DFT results

Within r2SCAN+rVV10, tetragonal W5HfTa4 (#123) is found to have an enthalpy of formation of -0.03 eV atom⁻¹. rhombohedral ZnHgSTe (#160) was studied in vdW-DF2, where its enthalpy of formation equals -0.33 eV atom⁻¹. Within TM, tetragonal Al2NiVMn2Ti2 (#115) (remark: doubtful: it includes the strain energy of another functional's geometry) is found to have an enthalpy of formation of -0.26 eV atom⁻¹. tetragonal CdBeSiO4 (#82) was studied in PBEsol, where its enthalpy of formation equals -2.39 eV atom⁻¹. Within AM05, LaNiAl (C2/m) (remark: doubtful: it includes the strain energy of another functional's geometry) is found to have an enthalpy of formation of -0.48 eV atom⁻¹. monoclinic IrSnSSe3 (#6) was studied in r²SCAN (remark: doubtful: it includes the strain energy of another functional's geometry), where its enthalpy of formation equals -0.40 eV atom⁻¹. tetragonal SnIn3Pd12 (#123) was studied in PBEsol, where its enthalpy of formation equals -0.47 eV atom⁻¹. tetragonal Ni3Pd3GeSi5 (#99) was studied in HSE06, where its enthalpy of formation equals -0.48 eV atom⁻¹. TiTa2VC3 (R3m) was studied in r²SCAN, where its enthalpy of formation equals -0.70 eV atom⁻¹. Within HSE06, trigonal SnNbZrS6 (#156) (remark: doubtful: it includes the strain energy of another functional's geometry) is found to have an enthalpy of formation of -1.03 eV atom⁻¹. monoclinic CHN5Te3 (#9) was studied in r2SCAN+D3(BJ), where its enthalpy of formation equals 0.51 eV atom⁻¹. hexagonal RuCoMn3Ge3 (#182) was studied in PBEsol, where its enthalpy of formation equals -0.10 eV atom⁻¹. Within SevenNet-l3i5 (machine-learned potential), rhombohedral CuAuCl6 (#148) is found to have an enthalpy of formation of -0.23 eV atom⁻¹. LiCrS2 (P-3m1) was studied in LDA (remark: not the ground state; doubtful: it includes the strain energy of another functional's geometry), where its enthalpy of formation equals -1.15 eV atom⁻¹. rhombohedral TaLaMg2O6 (#146) was studied in HSE06, where its enthalpy of formation equals -3.10 eV atom⁻¹. cubic La2Si2O7 (lanthanum disilicate) (#227) was studied in r²SCAN, where its enthalpy of formation equals -3.14 eV atom⁻¹. Within PBEsol, orthorhombic RhNb (#51) is found to have an enthalpy of formation of -0.41 eV atom⁻¹. Within r²SCAN, tetragonal Mg4P2BrCl (#82) is found to have an enthalpy of formation of -1.07 eV atom⁻¹. monoclinic C3H9ClSi (#11) was studied in LDA (remark: doubtful: it includes the strain energy of another functional's geometry), where its enthalpy of formation equals -0.45 eV atom⁻¹. Within PET-OMat-S (machine-learned potential), triclinic SnZnCu2Se2Te2 (#1) (P1 site ordering, fraction of unlike pairs = 50%) is found to have an enthalpy of formation of -0.26 eV atom⁻¹. Within r²SCAN, tetragonal PtCo2Fe5 (#119) (remark: doubtful: it includes the strain energy of another functional's geometry) is found to have an enthalpy of formation of -0.11 eV atom⁻¹. Within BEEF-vdW, rhombohedral Hg3Be2SSe4 (#160) is found to have an enthalpy of formation of -0.21 eV atom⁻¹. monoclinic RhCs3F6 (#12) was studied in PBEsol, where its enthalpy of formation equals -2.34 eV atom⁻¹. monoclinic SbIn3Se6 (#11) was studied in SevenNet-l3i5+D3(BJ) (machine-learned potential), where its enthalpy of formation equals -0.44 eV atom⁻¹. tetragonal ZnGeTe2 (#123) was studied in PBEsol, where its enthalpy of formation equals -0.13 eV atom⁻¹. cubic AlIrTaLi (#216) was studied in HSE06, where its enthalpy of formation equals -0.84 eV atom⁻¹. orthorhombic ScMg2SbN4 (#31) was studied in SevenNet-l3i5+D3(BJ) (machine-learned potential), where its enthalpy of formation equals -0.86 eV atom⁻¹. Within SG4, rhombohedral SnPb4Se5 (#166) is found to have an enthalpy of formation of -0.51 eV atom⁻¹. rhombohedral Al4GaP4Sb (#160) was studied in HSE06 (remark: doubtful: it includes the strain energy of another functional's geometry), where its enthalpy of formation equals -0.54 eV atom⁻¹. Within PBEsol, hexagonal Sn2Ta (#180) is found to have an enthalpy of formation of 0.01 eV atom⁻¹. Within r2SCAN+rVV10, orthorhombic Ni3Hf (#59) is found to have an enthalpy of formation of -0.44 eV atom⁻¹. Experimentally, Ni3Hf (P63/mmc) has a formation enthalpy of -200 kJ/mol. SnTaMoS6 (P3m1) was studied in SOGGA (remark: doubtful: it includes the strain energy of another functional's geometry), where its enthalpy of formation equals -0.66 eV atom⁻¹.